## Al4As3P in Pc, No. 7
DFT (PBEsol) results
calculated density: 3.389 g cm⁻³
mean nearest-neighbour (NN) spacing: 2.414 Å
a: 6.891 Å
b-axis length: 7.960 Å
lattice constant c: 6.890 Å
angle β between the conventional lattice vectors a and c: 109.4 °

## Pb2HfRuO6 in I4/m
DFT (PBEsol) results
calculated density: 10.20 g cm⁻³
mean nearest-neighbour (NN) spacing: 2.117 Å
a: 5.644 Å
lattice constant c: 8.071 Å
⟨d⟩ from the Ru site to its 6 NNs: 1.975 Å

## AuGaSeTe in P3m1, No. 156
PBE+D3(BJ) results
calculated density: 7.283 g cm⁻³
mean nearest-neighbour (NN) spacing: 2.553 Å
a: 4.244 Å
lattice constant c: 27.67 Å
⟨d⟩ from the Au site to its 4 NNs: 2.516 Å

## ZnTiCo6C2 in P4/mmm
DFT (PBEsol) results
calculated density: 8.022 g cm⁻³
mean nearest-neighbour (NN) spacing: 1.998 Å
a: 3.703 Å
lattice constant c: 7.411 Å
⟨d⟩ from the Zn site to its 12 NNs: 2.645 Å

## Cd3CuO4 in C2/m, No. 12
DFT (PBE) results
calculated density: 7.585 g cm⁻³
mean nearest-neighbour (NN) spacing: 2.184 Å
a: 10.94 Å
b-axis length: 3.348 Å
lattice constant c: 5.665 Å
angle β between the conventional lattice vectors a and c: 101.2 °

## Ga2NP in P-6m2
rev-vdW-DF2 results
calculated density: 4.292 g cm⁻³
mean nearest-neighbour (NN) spacing: 2.112 Å
a: 3.658 Å
lattice constant c: 6.156 Å
⟨d⟩ from the Ga site to its 3 NNs: 2.112 Å

## CoPtRu2Si8 in P4mm, No. 99
DFT (PBE) results
calculated density: 6.356 g cm⁻³
mean nearest-neighbour (NN) spacing: 2.403 Å
a: 3.840 Å
lattice constant c: 12.06 Å
⟨d⟩ from the Pt site to its 8 NNs: 2.518 Å

## Br5CsSn2 in I4/mcm, No. 140
DFT (PBE) results
calculated density: 4.277 g cm⁻³
mean nearest-neighbour (NN) spacing: 2.942 Å
a: 8.608 Å
lattice constant c: 16.14 Å
⟨d⟩ from the Sn site to its 8 NNs: 3.264 Å
lab value: a = 8.483, c = 15.28 Å (diffraction)